Computed values

* Ca1 Mg2 Mn1 Se4 in No. 69, neutral missing Ca atom, 32-site supercell: DSH computed widest DOS gap near the Fermi level E_F 1.063 eV, computed energy gap between occupied and unoccupied states 0.722 eV, total magnetic moment per cell 0.000 Bohr magnetons, highest spin magnetic moment among all atomic sites 4.661 Bohr magnetons
* delafossite silver aluminum oxide in No. 166, Rh substituting for Ag, sublattice concentration 1/7: DD-RSH-CAM (remark: doubtful) computed widest DOS gap near the Fermi level E_F 2.159 eV [experiment: undoped AgAlO2 (3-layer polytype, R-3m): band gap = 3.2 eV (powder, diffuse reflectance)]
* Mg1 S5 Se1 Zn5 in No. 156, neutral missing S atom (site 1 of 5), 36-site supercell: MN15 computed widest DOS gap near the Fermi level E_F 4.047 eV, computed energy gap between occupied and unoccupied states 4.047 eV
* K3NaFe2O8 in P-3m1, Os substituting for Fe, 1 in 4: HSE06 computed widest DOS gap near the Fermi level E_F 2.037 eV, computed energy gap between occupied and unoccupied states 0.655 eV, total magnetic moment per cell 8 Bohr magnetons, highest spin magnetic moment among all atomic sites 1.498 Bohr magnetons
* Al1 Ga1 O3 in No. 8, neutral Ga antisite on the Al site (site 1 of 3), 30-site supercell: HSE06 computed widest DOS gap near the Fermi level E_F 4.679 eV, computed energy gap between occupied and unoccupied states 4.679 eV [experiment: Al1 Ga1 O3 (alloy, R-3c): band gap = 6.45 eV (film, XPS energy-loss onset)]
* Bi1 Gd3 O7 in No. 63: HSE06 computed widest DOS gap near the Fermi level E_F 2.401 eV, computed energy gap between occupied and unoccupied states 2.401 eV, highest spin magnetic moment among all atomic sites 6.952 Bohr magnetons
* Al5 In1 P5 Sb1 in No. 8: HSE12s computed widest DOS gap near the Fermi level E_F 1.343 eV, computed energy gap between occupied and unoccupied states 1.343 eV
* Al1 In2 N4 Sc1 in No. 160, Hg substituting for Al, sublattice concentration 1/4: DD-r²SCANH computed widest DOS gap near the Fermi level E_F 1.098 eV, computed energy gap between occupied and unoccupied states 0.000 eV, total magnetic moment per cell 1 Bohr magnetons, highest spin magnetic moment among all atomic sites 0.199 Bohr magnetons
* In4Ga4SSe7 in P1, neutral S-on-Se antisite (site 1 of 7), 32-atom cell: LC-ωPBE computed widest DOS gap near the Fermi level E_F 5.871 eV, computed energy gap between occupied and unoccupied states 5.871 eV
* S1 Se3 Zn4 in No. 38, Cd substituting for Zn (next to 4 Se), sublattice concentration 1/16: HSE06 computed widest DOS gap near the Fermi level E_F 2.374 eV, computed energy gap between occupied and unoccupied states 2.374 eV
* As3 Ga8 P5 in No. 160: r2SCAN computed widest DOS gap near the Fermi level E_F 1.379 eV, computed energy gap between occupied and unoccupied states 1.379 eV
* Sr2CrNbO6 in C2/m: DD-RSH-CAM (remark: not the ground state) computed widest DOS gap near the Fermi level E_F 4.906 eV, computed energy gap between occupied and unoccupied states 4.906 eV, highest spin magnetic moment among all atomic sites 2.628 Bohr magnetons [experiment: Sr2CrNbO6 (Fm-3m): band gap = 2.36 eV (diffuse reflectance)]
* post-perovskite magnesium metagermanate, Pt substituting for Ge, sublattice concentration 1/6: HSE06 computed widest DOS gap near the Fermi level E_F 4.350 eV, computed energy gap between occupied and unoccupied states 4.350 eV [experiment: undoped MgGeO3 (Pbca): optical gap = 5.68 eV (polycrystal, 295 K, diffuse reflectance)]
* Cd1 Mg2 S6 Zn3 in No. 8, neutral Cd antisite on the Mg site (site 2 of 2), 24-site supercell: DD-RSH-CAM computed widest DOS gap near the Fermi level E_F 3.954 eV, computed energy gap between occupied and unoccupied states 3.954 eV
* Cl6 Fr2 Si1 in No. 225, Se substituting for Cl, sublattice concentration 1/24: r²SCAN0 (remark: doubtful) computed widest DOS gap near the Fermi level E_F 2.610 eV
* La1 Sc1 Se4 Tl2 in No. 10: r²SCAN0 computed widest DOS gap near the Fermi level E_F 2.487 eV, computed energy gap between occupied and unoccupied states 2.487 eV
* Ge1 Sb2 Sc2 Te7 in No. 164: MN12-SX computed widest DOS gap near the Fermi level E_F 0.793 eV, computed energy gap between occupied and unoccupied states 0.793 eV
* chalcopyrite CuBSe2 in I-42d, Na substituting for Cu, 1 in 8: HSE06 computed widest DOS gap near the Fermi level E_F 2.416 eV, computed energy gap between occupied and unoccupied states 2.416 eV
* MgCd2Hg4Te7 in Cm, Sb substituting for Te (next to 3 Cd and 1 Hg), 1 in 21: AM05 computed widest DOS gap near the Fermi level E_F 0.218 eV, computed energy gap between occupied and unoccupied states 0.000 eV
* B1 Cu1 S2 in No. 122: GW (G0W0 from r²SCAN) computed widest DOS gap near the Fermi level E_F 2.432 eV, computed energy gap between occupied and unoccupied states 2.432 eV [experiment: band gap = 3.61 eV (powder, UV-Vis diffuse reflectance)]
* As1 Cd1 P1 Sn1 in No. 1: revPBE0 computed widest DOS gap near the Fermi level E_F 1.452 eV, computed energy gap between occupied and unoccupied states 1.452 eV
* Br1 H2 I1 Sr2 in No. 99, neutral I antisite on the Br site, 24-site supercell: PBEsol computed widest DOS gap near the Fermi level E_F 3.094 eV, computed energy gap between occupied and unoccupied states 3.094 eV
* cubic inverse perovskite Ca3GeO, C substituting for O, doped with 14.3% carbon: r²SCAN+rVV10 computed widest DOS gap near the Fermi level E_F 0.224 eV, computed energy gap between occupied and unoccupied states 0.000 eV [experiment: Ca3GeO (Imma): optical gap = 0.8 eV (from a Tauc plot for a direct gap, at room temperature, by diffuse reflectance, on a pressed powder)]
* Pb7 S1 Te6 in No. 12, neutral missing Pb atom (site 3 of 4), 42-site supercell: PBEsol computed widest DOS gap near the Fermi level E_F 0.779 eV, computed energy gap between occupied and unoccupied states 0.000 eV
* RbLiCl2 in Cmcm: r2SCAN computed widest DOS gap near the Fermi level E_F 5.906 eV, computed energy gap between occupied and unoccupied states 5.906 eV
* potassium octahydrotriborate in No. 11: ωB97X computed widest DOS gap near the Fermi level E_F 12.22 eV, computed energy gap between occupied and unoccupied states 12.22 eV
* Ba3SrNb2O9 in P-3m1, Rb substituting for Ba (12-fold site), 1 in 9: HSE06 computed widest DOS gap near the Fermi level E_F 3.841 eV, total magnetic moment per cell 1 Bohr magnetons, highest spin magnetic moment among all atomic sites 0.164 Bohr magnetons
* Br1 Cl5 Cs2 Ge1 in No. 107: HSE06 (remark: doubtful) computed widest DOS gap near the Fermi level E_F 3.082 eV
* HfZrSSe3, sheet: r²SCAN-L computed widest DOS gap near the Fermi level E_F 0.968 eV, computed energy gap between occupied and unoccupied states 0.968 eV
* delafossite ScCuO2 in No. 166, Cr substituting for Sc, sublattice concentration 1/7: r2SCAN computed widest DOS gap near the Fermi level E_F 2.364 eV, computed energy gap between occupied and unoccupied states 2.364 eV [experiment: undoped ScCuO2 (3-layer polytype, R-3m): optical gap = 3.88 eV (powder, UV-vis absorption spectra)]
* Ga1 In1 S1 Se1, Si substituting for Ga in a sheet, sublattice concentration 1/9: HSE03 computed widest DOS gap near the Fermi level E_F 1.704 eV, total magnetic moment per cell 1 Bohr magnetons, highest spin magnetic moment among all atomic sites 0.052 Bohr magnetons
* YVO3 in Pnma, Br substituting for O (4-fold site), 1 in 24: r²SCANh (remark: doubtful) computed widest DOS gap near the Fermi level E_F 0.621 eV [experiment: undoped YVO3 (perovskite, Pnma): band gap = 1.7 eV (single crystal, RIXS at O K edge)]